First-principles data

HSEsol gives rhombohedral CuP2BiSe6 [No. 148] a theoretical band gap of 1.99 eV. Measurements on CuP2BiSe6 (P-31c) find a band gap of 1.2 eV (powder, 295 K, diffuse reflectance).
DFT-LDA predicts that a (100) slab of orthorhombic MgIrP [No. 62] (6.4 Å thick) has a vacuum work function of 4.38 eV.